Calculated properties

DD-r²SCANH with spin-orbit coupling predicts that SrCdAsH (P3m1) has an excess of the least direct gap over the band gap by DD-r2SCANH of 0.03 eV.
Measurements on KH (Fm-3m) find a volume of 23.15 Å³/atom (diffraction). r²SCAN+rVV10 gives KH (Fm-3m) a volume of 22 Å³/atom.
r²SCAN, static, by perturbation theory gives K2NbVO6 (Amm2) a powder-averaged static d of 15.27 pm/V and a largest static d for like polarisations of 23.56 pm/V.
r²SCAN+rVV10 gives LiBaBr3 (Ama2) a density of 4.43 g/cm³, an energy above competing phases of 21 meV/atom and a cohesive energy of 3.87 eV/atom.
r2SCAN meta-GGA gives PbHgMo2S4 (P3m1) a volume of 22 Å³/atom.
DFT (PBEsol) gives PdTl (P6/mmm) a resistivity at 300 K of 14 μΩ cm.
r2SCAN meta-GGA gives CaCu4Al (Cmmm) a share of sunlight that a flat surface absorbs of 23 %, a plasmonic quality −ε1/ε2 at 300 nm of 0.17, a reflectance at 300 nm of 39 %, a transmittance of daylight through a film 10 nm thick of 46 % and a contrast of the reflectance between polarisations at 300 nm of 7 points.
r²SCAN+rVV10 predicts that TbOBr (P4/nmm) has a formation energy of -3.3 eV/atom.
DFT (PBE) gives RbAuC4 (P6/mmm) a formation energy of -0.1 eV/atom.
r2SCAN meta-GGA gives CsZnScSe3 (Cmcm) a density-of-states mass of the holes of 1.14 mₑ, a holes' distance to the next band at their edge of 0.08 eV and a holes' least distance to the next band, among the states near their edge of 0.02 eV.
r²SCAN+rVV10 gives IrSCl (Pmmn) a hole mass in the heaviest direction of 1.72 mₑ, a holes' distance to the next band at their edge of 0.98 eV, an electrons' least distance to the next band, among the states near their edge of 0.05 eV, a holes' least distance to the next band, among the states near their edge of 0.76 eV and a mean electron mass within the layers of 0.13 mₑ.
r2SCAN meta-GGA gives LiLaTa2O7 (I-4m2) (remark: without LO-TO splitting) a highest zone-center phonon of 923 cm-1.
r²SCAN+rVV10 predicts that Mg5TaO3N3 (P31m) has a volume of 13 Å³/atom.
r2SCAN meta-GGA gives Bi2Pd2O7 (Fd-3m) a formation energy of -0.9 eV/atom.
r²SCAN+rVV10 gives PbSn2Se3 (Cmc21) a density of 6.83 g/cm³, an energy above competing phases of 18 meV/atom and a cohesive energy of 3.55 eV/atom.
r²SCAN+D4 predicts that Al2ZrTe4Br2 (P-3m1) has a calculated band gap of 0.1 eV.
HSE06 hybrid DFT predicts that B2OS2 (Cmcm) has a calculated band gap of 3.8 eV.
r2SCAN meta-GGA gives MgH (P-3m1) a density of 1.70 g/cm³, a cohesive energy of 2.01 eV/atom and a states at Fermi level of 0.13 per eV per atom.
r2SCAN meta-GGA gives BaAgP (P6_3/mmc) an electronic permittivity by r2SCAN of 10.77.
As measured, CuI (γ, F-43m) has a band gap of 3.1 eV (direct). HSE06 hybrid DFT gives CuI (Cmcm) a calculated least direct gap of 2.99 eV.
r2SCAN meta-GGA predicts that Ac2Zr3O9 (P2/c) has a magnetic moment of 0.0 μB/atom.
r2SCAN meta-GGA gives Ba2UN2S2 (I4/mmm) a formation energy of -1.9 eV/atom.
r2SCAN meta-GGA predicts that SrYPt (Pnma) has a mean ε2 of the transitions between bands from 800 to 2500 nm of 25.4, a mean absorption of a small sphere in water from 700 to 1350 nm of 6.7 μm² per μm³ and a mean absorption of a small sphere in water from 400 to 700 nm of 28.5 μm² per μm³.
r2SCAN meta-GGA predicts that TlAlO2 (R32) has a Fröhlich coupling α of the electrons of 2.98, a binding of the electrons' large polaron of 110.2 meV, a Fröhlich coupling α of the holes of 4.26, a binding of the holes' large polaron of 159.7 meV, an electronic permittivity behind the polarons of 4.91 and a static permittivity behind the polarons of 27.5.